DFT results

When BiCu3O6 (space group Cmmm, orthorhombic) is calculated with DFT (r2SCAN), the mean atomic volume is 11.2 A^3/atom.
When La3In5O12 (space group Ia-3d, cubic) is calculated with hybrid DFT (HSE06), the E_f is -2.33 eV/atom.
When Dy2HfO5 (space group C2/c) is calculated with DFT (r2SCAN), the calculated density is 8.97 g/cm³ and the formation energy with respect to competing phases is 78 meV atom⁻¹.
We ran DFT (LDA) on Ca2Al7 (space group R-3m, rhombohedral) and found that its E_f is -0.23 eV/atom.
We ran DFT (r2SCAN) on the (11-23) Sr2Rh3Zn surface (space group R-3m, rhombohedral) and found that its γ_surf is 1.09 J m⁻².
When interstitial Na in Zn3N2 (space group Ia-3) is calculated with DFT (r2SCAN) (remark: may include the filling of a band), the insertion voltage for a single Na atom is -1.94 V.
As measured, SiC (3C, F-43m) has a smallest direct gap of 5.8 eV (X5v-X1c critical point transition, assigned with band calculation, reflectivity). When 24R-SiC is calculated with hybrid DFT (HSE06), the calculated lowest direct bandgap is 3.80 eV.
We ran r2SCAN+rVV10 on TiGa31Sb24As8 (space group P1, triclinic) and found that its mean atomic volume is 27.0 A^3/atom.
When HoMgNi (space group P-62m) is calculated with DFT (r2SCAN), the calculated density is 7.02 g/cm³, the formation energy with respect to competing phases is 49 meV atom⁻¹ and the density of states at the Fermi energy is 0.84 per eV per atom.
In experiments on ZrPd3 (P63/mmc), the volume is 15.74 Å³/atom (diffraction). We ran DFT (r2SCAN) on D024 ZrPd3 (space group P6_3/mmc, hexagonal) and found that its mean atomic volume is 16.0 A^3/atom.
When interstitial Zn in As2O3 (space group P21) is calculated with r2SCAN+rVV10, against HSE06's band edges, the donor energy level below the bottom of the conduction band is 2.70 eV and the ionisation energy of the defect's deepest level with respect to the closer band edge is 1.60 eV.
We ran BEEF-vdW on ScHf5 (space group P-62m, hexagonal) and found that its mean atomic volume is 22.6 A^3/atom.
When Sn2Sb2Se5 (space group Pnma, orthorhombic) is calculated with r2SCAN+rVV10, the mean atomic volume is 27.5 A^3/atom.
We ran r2SCAN+rVV10 on Sc4Sb3Te (space group P6_3/mmc, hexagonal) and found that its E_f is -1.21 eV/atom.
We ran DFT (r2SCAN) on CuMg4O5 (space group I4/mmm, tetragonal) and found that its E_f is -2.49 eV/atom.
When the (111) antifluorite K2O surface is calculated with DFT (r2SCAN), the VBM depth below vacuum is 2.03 eV.
We ran r2SCAN+rVV10, against HSE06's band edges on a vacant potassium site in K4SeCl2 (space group I4_1/amd, tetragonal) and found that its acceptor ionization energy is 1.46 eV and its ionisation energy of the defect's deepest level with respect to the closer band edge is 1.46 eV.
We ran r2SCAN+rVV10 on CsOs2O6 (space group Fd-3m, cubic) and found that its maximum local magnetic moment is 0.64 μ_B, its μ_0M_s is 0.00 T, its magnitude of the spin polarisation P at the Fermi energy is 0.00 % and its min(E_non-FM) − EFM is -52 meV per magnetic atom.
When Ti5Nb (space group Cm, monoclinic) is calculated with DFT (r2SCAN), the maximum local magnetic moment is 0.44 μ_B, the μ_0M_s is 0.00 T and the magnitude of the spin polarisation P at the Fermi energy is 0.00 %.
We ran DFT-PBEsol on Y3SbTe2 (space group C2/m) and found that its magnetic moment is 0.00 μB per atom.
We ran DFT (r2SCAN) on the (10-11) Hf5Sb3 surface (space group P6_3/mcm, hexagonal) and found that its γ_surf is 1.21 J m⁻².
When MgCdFe2Ti2(PO4)6 (space group R3, rhombohedral) is calculated with r2SCAN+U, the G is 61 GPa and the modulus of elasticity in tension is 158 GPa.
We ran DFT (r2SCAN) on the (131) FeCo5 surface (space group Cmmm, orthorhombic) and found that its oxygen adsorption energy calculated with the r²SCAN functional is -0.622 eV.
We ran r2SCAN+U on LaYTi2O6 (space group Pmc2_1, orthorhombic) and found that its calculated density is 5.73 g/cm³ and its formation energy with respect to competing phases is 12 meV atom⁻¹.